{"compound": "Ba2Si", "space_group": "Fm-3m", "system": "(111) surface, 4.6 Å film", "method": "DFT-PBE", "computed band gap [eV]": 0.2}
{"compound": "molybdenum sulfide MoS2", "system": "two-dimensional crystal", "method": "r2SCAN+rVV10", "computed band gap [eV]": 1.8}
{"compound": "3R-CuInO2", "method": "HSE06+D3(BJ)", "computed band gap [eV]": 1.6}
{"compound": "ZnCl2", "space_group": "Pna21", "system": "(100) surface, 9.6 Å film", "method": "DFT-PBE", "computed band gap [eV]": 3.2}
{"compound": "magnesium copper arsenide MgCuAs", "space_group": "P4/nmm", "system": "(001) facet, film thickness 6.2 Å", "method": "rev-vdW-DF2", "computed band gap [eV]": 0.0}
{"compound": "NiRhCuAl intermetallic", "space_group": "Pmm2", "system": "(110) facet, film thickness 4.3 Å", "method": "DFT-r2SCAN", "computed band gap [eV]": 0.0}
{"compound": "AlBiScLaO6", "space_group": "R3", "method": "GW (G₀W₀@PBE)", "computed band gap [eV]": 3.6}
{"compound": "Mo2WS3Se3", "space_group": "Cm", "system": "two-dimensional crystal, 1-layer", "method": "HSE06@PBE", "computed band gap [eV]": 2.2}
{"compound": "Si4SnGe3", "space_group": "P-43m", "method": "DFT-PBE", "computed band gap [eV]": 0.2}
{"compound": "hafnium zirconium oxide HfZr3O8", "space_group": "Amm2", "method": "DFT-HSE06", "computed band gap [eV]": 5.8}
{"compound": "orthorhombic MgSiN2", "space_group": "Pna21", "system": "(100) surface, 10.6 Å film", "method": "PW91", "computed band gap [eV]": 2.1, "observed": "bulk MgSiN2 (wurtzite-type superstructure, orthorhombic, Pna21): band gap 5.6 eV (powder, X-ray absorption and emission spectroscopy)"}
{"compound": "lithium gallium sulfide LiGaS2", "space_group": "P3m1", "system": "(11-20) facet, film thickness 11.4 Å", "method": "DFT (LDA)", "computed band gap [eV]": 1.5, "observed": "LiGaS2 (Pna21): optical gap 4.02 eV (at 80 K, from a Tauc plot of absorption, on a single crystal)"}
{"compound": "Cs2CuNbSe4", "space_group": "Fddd", "method": "DFT-HSE06", "computed band gap [eV]": 2.6}
{"compound": "α-GeSe", "space_group": "Pnma", "system": "two-dimensional crystal, 2-layer stack", "method": "HSE06@PBE", "computed band gap [eV]": 1.5, "observed": "GeSe (Pnma): band gap 1.26 eV (nanostructure, 4 layers, diffuse reflectance)"}
{"compound": "GeSe2", "space_group": "Fdd2", "method": "DFT-PBEsol", "computed band gap [eV]": 1.4, "observed": "GeSe2 (amorphous): optical gap 2.2 eV (optical absorption)"}
{"compound": "aluminum arsenide AlAs", "system": "(110)-cut slab, thickness: approx. 14 Å", "method": "DFT-PBE", "computed band gap [eV]": 0.8}
{"compound": "indium arsenide InAs", "system": "(110)-cut slab, thickness: approx. 9 Å", "method": "DFT-PBE", "computed band gap [eV]": 0.9}
{"compound": "TlIn", "space_group": "R-3m", "method": "revPBE", "computed band gap [eV]": 0.0, "observed": "TlIn (phase not stated): band gap 0 eV (a metal, no gap)"}
{"compound": "Au3AgIn intermetallic", "space_group": "P3m1", "system": "(11-20) facet, film thickness 4.6 Å", "method": "PBE+D3(BJ)", "computed band gap [eV]": 0.0}
{"compound": "cuprite (Cu2O)", "system": "(111) facet, film thickness 7.3 Å", "method": "HSEsol", "computed band gap [eV]": 2.0, "observed": "bulk Cu2O (Pn-3m): band gap 2.2 eV (0 K)"}
{"compound": "Zr2Sn2SSe7", "space_group": "Cm", "system": "sheet, 1 layer", "method": "PBE+D3(BJ)", "computed band gap [eV]": 0.0}
{"compound": "Ni3AuIn2 intermetallic", "space_group": "I4mm", "system": "(100) facet, film thickness 7.8 Å", "method": "DFT-PBEsol", "computed band gap [eV]": 0.0}
{"compound": "tin silicide SnSi7", "space_group": "Cm", "method": "DFT-PBEsol", "remark": "doubtful: the gap is so narrow that the bands may be crossed or inverted", "computed band gap [eV]": 0.1}
{"compound": "chalcopyrite AgGaS2", "space_group": "I-42d", "system": "(110) surface, 8.2 Å film", "method": "HSE06+D3(BJ)-ATM", "computed band gap [eV]": 2.7, "observed": "bulk AgGaS2 (chalcopyrite, I-42d): band gap 2.55 eV"}
{"compound": "HInO2", "space_group": "Pmn2_1", "system": "(100) facet, film thickness 9.8 Å", "method": "DFT (LDA)", "computed band gap [eV]": 1.8, "observed": "HInO2 (Pmn21): optical gap 3.7 eV (at an unstated temperature, by diffuse reflectance, on a powder)"}
{"compound": "gallium aluminum oxide GaAlO3", "space_group": "R-3", "method": "DFT (LDA)", "computed band gap [eV]": 3.6, "observed": "GaAlO3 (alloy, R-3c): band gap 6.45 eV (film, XPS energy-loss onset)"}
{"compound": "Ti3S4", "space_group": "P63/m", "system": "(0001) surface, 5.0 Å film", "method": "DFT-PBEsol", "computed band gap [eV]": 0.0}
{"compound": "InBi intermetallic", "system": "(100)-cut slab, around 10 angstroms thick, outermost bismuth swapped out for antimony", "method": "DFT-r2SCAN", "computed band gap [eV]": 0.0}
{"compound": "GeSi3", "space_group": "Pmma", "system": "(110) facet, hydrogen-terminated film, 6.9 Å thick", "method": "DFT-PBEsol", "computed band gap [eV]": 1.8}
{"compound": "GeSiO4", "space_group": "P2/c", "system": "(001) facet, film thickness 4.7 Å", "method": "RPBE", "computed band gap [eV]": 3.6}
{"compound": "Zn3S2Se", "space_group": "P3m1", "system": "(11-20) surface, 3.9 Å film", "method": "PBE+D3(BJ)", "computed band gap [eV]": 2.7}
{"compound": "indium gallium selenide In3GaSe4", "space_group": "Pm", "system": "two-dimensional crystal, 1-layer", "method": "r2SCAN+D3(BJ)", "computed band gap [eV]": 2.0}